{"compound": "MgCd3Zn2Se6", "space_group": "P3m1", "method": "DFT-PBEsol", "unit-cell edge length a [Å]": 4.170, "c lattice constant [Å]": 20.64, "volumetric mass density [g/cm^3]": 5.160, "average nearest-neighbor distance [Å]": 2.539}
{"compound": "AlIn6Sb6As", "space_group": "R3m", "system": "at 2 GPa", "method": "DFT-r2SCAN", "unit-cell edge length a [Å]": 4.495, "c lattice constant [Å]": 77.11, "volumetric mass density [g/cm^3]": 5.618, "average nearest-neighbor distance [Å]": 2.724, "mean distance d_avg of the 4 nearest atoms from the In site [Å]": 2.764}
{"compound": "CoHgC4N4Se4", "space_group": "I-4", "experiment": "a = 11.281 Å (X-ray diffraction)", "method": "DFT-PBEsol", "unit-cell edge length a [Å]": 11.15, "c lattice constant [Å]": 4.859, "volumetric mass density [g/cm^3]": 3.734, "average nearest-neighbor distance [Å]": 1.509}
{"compound": "MnLaGe", "space_group": "P4/nmm", "system": "-1% uniaxial strain along [001]", "experiment": "unstrained MnLaGe (P4/nmm): a = 4.254 Å", "method": "DFT-PBEsol", "unit-cell edge length a [Å]": 4.079, "c lattice constant [Å]": 7.339, "volumetric mass density [g/cm^3]": 7.247, "average nearest-neighbor distance [Å]": 2.661, "minimum first-shell distance around Mn [Å]": 2.468, "distance from manganese to the furthest atom in its first coordination sphere [Å]": 2.468}